DFT results

Ge<sub>2</sub>SbAsTe<sub>5</sub> in P3m1, #156 was studied in HSE06@PBE (remark: doubtful: the step to a band edge, which was taken from another method's bands, may not hold here), where its calculated E<sub>g</sub>^dir equals 0.451 eV.
lanthanum scandium oxide (LaScO<sub>3</sub>) in P3m1, #156 was studied in hybrid DFT (HSE06), where its calculated E<sub>g</sub>^dir equals 5.260 eV. In experiments on LaScO3 (Pnma), the band gap is 6.0 eV (onset of optical conductivity).
Si<sub>6</sub>C<sub>5</sub>Ge in P31m, #157 was studied in PBE+D3(BJ), where its calculated E<sub>g</sub>^dir equals 1.505 eV.
Within optB86b-vdW, B6N5P in R32 is found to have a calculated E<sub>g</sub>^dir of 1.995 eV.
Ge<sub>2</sub>Si in I-4m2, #119 (+1% biaxial strain in the (110) plane) was studied in DFT (r2SCAN), where its calculated E<sub>g</sub>^dir equals 0.696 eV.
Within HSE06@PBE, LiGaAsCl in I212121 is found to have a calculated E<sub>g</sub>^dir of 1.901 eV.
NaNbO3 in Pm-3m was studied in hybrid DFT (HSE06), where its calculated E<sub>g</sub>^dir equals 3.828 eV. In experiments on NaNbO3 (Pbcm), the smallest direct gap is 4.45 eV (295 K, spectroscopic ellipsometry).
GeSi5N8 in I-4 (-3% uniaxial strain along [110]) was studied in GFN1-xTB (tight binding), where its calculated E<sub>g</sub>^dir equals 3.941 eV.
Within HSE06@PBE, RbZnCO<sub>3</sub>F in P-6m2, #187 (on the lattice of KZnCO3F) is found to have a calculated E<sub>g</sub>^dir of 3.117 eV.
Within DFT (r2SCAN), WSn<sub>2</sub> in P6<sub>4</sub>22, #181 is found to have a calculated E<sub>g</sub>^dir of 0.537 eV.
Within HSE06@PBE, AuBr$_2$ClCs in Cm ((100) biaxial strain, ε = +2%) is found to have a calculated E<sub>g</sub>^dir of 0.898 eV.
A sheet of GaS (-1.5% biaxial strain in its plane) was studied in rev-vdW-DF2, where its calculated E<sub>g</sub>^dir equals 2.740 eV.
A two-dimensional structure of WMoS<sub>4</sub> (-0.5% biaxial strain in its plane) was studied in DFT (PBE), where its calculated E<sub>g</sub>^dir equals 1.750 eV.
ilmenite-type manganese metastannate was studied in r2SCAN0, where its calculated E<sub>g</sub>^dir equals 3.662 eV and its maximum spin magnetic moment on a single atom equals 4.615 μ_B.
Within HSE06@PBE, sphalerite zinc telluride is found to have a calculated E<sub>g</sub>^dir of 1.900 eV. Experiment gives it a band gap of 2.39 eV (2 K).
Within optB88-vdW, HfPtS<sub>4</sub> in P2/m, #10 (-1.5% uniaxial strain along [100]) is found to have a calculated E<sub>g</sub>^dir of 0.920 eV.
Within hybrid DFT (HSE06), Si<sub>5</sub>Ge<sub>3</sub> in P-43m, #215 (at 1.5 GPa) is found to have a calculated E<sub>g</sub>^dir of 1.012 eV.
Within HSE06@PBE, WMo3Se5Te3 in P3m1 (at 8 GPa) is found to have a calculated E<sub>g</sub>^dir of 1.524 eV.
Within DFT (LDA), alpha′-gallium sesquisulfide in Cc, #9 is found to have a calculated E<sub>g</sub>^dir of 1.431 eV. Experimentally, Ga2S3 (Cc) has a band gap of 3.2 eV.
Within DFT (r2SCAN), wurtzite boron monophosphide in P6<sub>3</sub>mc, #186 is found to have a calculated E<sub>g</sub>^dir of 2.895 eV. As measured, BP (F-43m) has a smallest direct gap of 4.25 eV (film, photo- and electroreflectance).
Within GW (G₀W₀@PBE), SnPtS<sub>4</sub> in P2/m, #10 (+2% biaxial strain in the (100) plane, other dimensions held) is found to have a calculated E<sub>g</sub>^dir of 1.800 eV.
double perovskite LiSr<sub>2</sub>ReO<sub>6</sub> in Fm-3m, #225 (+1% uniaxial strain along [111]) was studied in DFT (PBEsol), where its calculated E<sub>g</sub>^dir equals 1.864 eV.
2H-tungsten(IV) selenide was studied in GW (G₀W₀@LDA) (remark: doubtful), where its calculated E<sub>g</sub>^dir equals 2.223 eV. In experiments on it, the smallest direct gap is 1.62 eV (spectroscopic ellipsometry).
ScN in P63mc (on the lattice of InN) was studied in HSE03, where its calculated E<sub>g</sub>^dir equals 3.944 eV. Measurements on unstrained ScN (rock-salt, Fm-3m) find a smallest direct gap of 2.1 eV.
GeSiO<sub>4</sub> in Cmmm, #65 was studied in GW (G₀W₀@PBE), where its calculated E<sub>g</sub>^dir equals 5.051 eV.
Within GW (G₀W₀@PBE), CaCd2As2 in P-3m1 (-1.5% biaxial strain in the (0001) plane) is found to have a calculated E<sub>g</sub>^dir of 0.643 eV.
Within DFT (PBEsol), LaGaO3 in Pm-3m (at 2 GPa) is found to have a calculated E<sub>g</sub>^dir of 3.579 eV. As measured, LaGaO3 (orthorhombic perovskite, Pnma) at ambient pressure has a band gap of 4.4 eV.
Within r2SCAN+D4, Li<sub>6</sub>O<sub>2</sub>ClBr in P4/mmm, #123 is found to have a calculated E<sub>g</sub>^dir of 5.324 eV.
YScAlN<sub>3</sub> in P3m1, #156 (-1.2% uniaxial strain along [1-100]) was studied in GW (G₀W₀@LDA), where its calculated E<sub>g</sub>^dir equals 2.349 eV.
Ge<sub>5</sub>O<sub>6</sub> in P2<sub>1</sub>/c, #14 was studied in MS2, where its calculated E<sub>g</sub>^dir equals 2.336 eV.
GaSc<sub>3</sub>O<sub>6</sub> in R3, #146 was studied in DFT (PBE), where its calculated E<sub>g</sub>^dir equals 4.314 eV.
ZnSc<sub>2</sub>O<sub>4</sub> in Fd-3m, #227 (+2% biaxial strain in the (001) plane, other dimensions held) was studied in B3LYP, where its calculated E<sub>g</sub>^dir equals 5.069 eV.